Simulation summary

- cubic LaInF6 (Fm-3m), under biaxial strain of +2% in the (001) plane: r2SCAN calculated smallest direct gap 6.692 eV
- tetragonal CuYTe2 (I-42d): SCAN+rVV10 calculated smallest direct gap 1.423 eV
- Cs2AlH5 (P4/mmm): SCAN calculated smallest direct gap 3.052 eV
- tetragonal RbMg4P3 (P4/mmm): PBEsol calculated smallest direct gap 1.406 eV
- hexagonal SrHgO2 (P6_3/mmc): DD-RSH-CAM+SOC calculated smallest direct gap 5.653 eV
- cubic Ba2ZrSnO6 (Fm-3m): HSE06 calculated smallest direct gap 5.987 eV [experiment: BaZr0.5Sn0.5O3 (alloy, Pm-3m): band gap = 4.2 eV (UV-vis diffuse reflectance at room temperature)]
- rhombohedral SnZn4SSe4 (R3m): HSE06 calculated smallest direct gap 1.368 eV, hole mass (harmonic mean over directions) 0.444 m_e
- orthorhombic Al3GaInN5 (Imm2), with the lattice vectors of Sc3GaInN5: HSEsol+SOC calculated smallest direct gap 2.254 eV
- trigonal Sn4SSe7 (P3m1): r2SCAN+rVV10 calculated smallest direct gap 1.201 eV
- Ruddlesden–Popper Ba3Hf2S7 (I4/mmm): HSE06 calculated smallest direct gap 1.852 eV
- tetragonal B3N2P (I-4m2), under biaxial strain of +1.5% in the (110) plane, other dimensions fixed: HSE06 calculated smallest direct gap 2.699 eV
- monoclinic W4SeTe7 (Cm): DD-RSH-CAM calculated smallest direct gap 1.206 eV
- trigonal Cd8SSe7 (P3m1): LDA calculated smallest direct gap 0.432 eV
- tetragonal MgZnSe2 (P-4m2): LC-ωPBE calculated smallest direct gap 7.514 eV
- orthorhombic Ca2MgBiAs (Cmc2_1): HLE17 calculated smallest direct gap 1.280 eV
- trigonal NaSrIrH6 (P3m1): r2SCAN calculated smallest direct gap 3.103 eV
- trigonal SnHfSSe3 (P3m1): SCAN calculated smallest direct gap 1.558 eV
- cubic Ta3NbCo4Ge4 (P-43m), uniaxial strain ε = -0.5% along [110]: HSE12 calculated smallest direct gap 2.151 eV, energy relative to the unstrained cell 0.362 meV/atom, uniaxial stress, positive in tension -1.561 GPa
- monoclinic Cu2B2S3Se (C2), under biaxial strain of -2% in the (001) plane: LDA calculated smallest direct gap 1.433 eV
- CaB2S4 (Cccm): r2SCAN+D3(BJ)-ATM calculated smallest direct gap 2.500 eV
- Ag2HgSnS3Se (Cm), +1% uniaxial strain along [010]: PBE0-1/3 calculated smallest direct gap 1.988 eV
- trigonal CsCaLaBr6 (P312): HSE06 calculated smallest direct gap 5.949 eV
- monoclinic SiTeS4 (P2/m): HSE06+D3(BJ) calculated smallest direct gap 0.793 eV, hole mass (harmonic mean over directions) 0.294 m_e
- orthorhombic BeCd2S2Se (Imm2): HSE06 calculated smallest direct gap 2.258 eV
- tetragonal Hg2ZnSeTe2 (I-4m2): r2SCAN (remark: doubtful: the gap is so narrow that the bands may be crossed or inverted) calculated smallest direct gap 0.018 eV
- orthorhombic bismuth orthoniobate (Pbcn): RS-DDH+SOC calculated smallest direct gap 3.530 eV [experiment: BiNbO4 (P-1): optical gap = 3.36 eV (at an unstated temperature, by diffuse reflectance, on a polycrystal)]
- cubic LiTiPtTl (F-43m): HSEsol calculated smallest direct gap 1.833 eV
- orthorhombic In2Al2As3P (Pmm2): evGW0@r2SCAN calculated smallest direct gap 1.838 eV
- trigonal LiTlZrF6 (P312), with the lattice vectors of LiTlTiF6: HSE06 calculated smallest direct gap 6.744 eV
- chalcopyrite ZnGeAs2 (I-42d): v2-sregTM calculated smallest direct gap 0.563 eV [experiment: band gap = 1.15 eV]
- rhombohedral Zn2STe (R3m), +3.6% shear, axes [0001] and [1-100]: HSE06 calculated smallest direct gap 1.234 eV, energy relative to the unstrained cell 2.420 meV/atom, shear stress 0.892 GPa
- cubic tungstic oxide (Im-3): HISS (remark: doubtful) calculated smallest direct gap 2.377 eV [experiment: WO3 (P21/c): smallest direct gap = 3.5 eV (direct optical gap, photoelectrochemical)]